Heusler Mn2VAl (Fm-3m): calculated and measured properties

Net moment. Measurements give 0.4575 μB (saturation moment per atom, polycrystal, 5 K, SQUID VSM magnetisation) and 0.485 μB (saturation moment per atom, L21, 5 K). Calculations give 0.497 μB/atom with rev-vdW-DF2, 1.173 μB/atom with HSE06+D3, 0.466 μB/atom with LDA, 1.22 μB/atom with HSE06, 0.495 μB/atom with PBEsol, 1.225 μB/atom with r2SCAN0, 0.5 μB/atom with OFR2, 0.5 μB/atom with revPBE, 0.497 μB/atom with optB86b-vdW, 1.048 μB/atom with r²SCAN, 0.497 μB/atom with vdW-DF2, 1.103 μB/atom with LAK, 1.195 μB/atom with PBE0 and 0.5 μB/atom with PBE.

Lattice constant a. In the lab it is 5.875 Å (L21). Calculations give 6.058 Å with r²SCAN, 5.788 Å with MS2, 6.111 Å with HSE06+D3, 5.794 Å with optB88-vdW, 5.741 Å with PBEsol, 5.825 Å with rVV10, 6.141 Å with r2SCANh, 5.678 Å with LDA, 5.896 Å with vdW-DF2, 5.812 Å with PBE, 6.236 Å with HSE06, 6.228 Å with PBE0, 6.033 Å with r2SCAN+D4 and 5.772 Å with optB86b-vdW.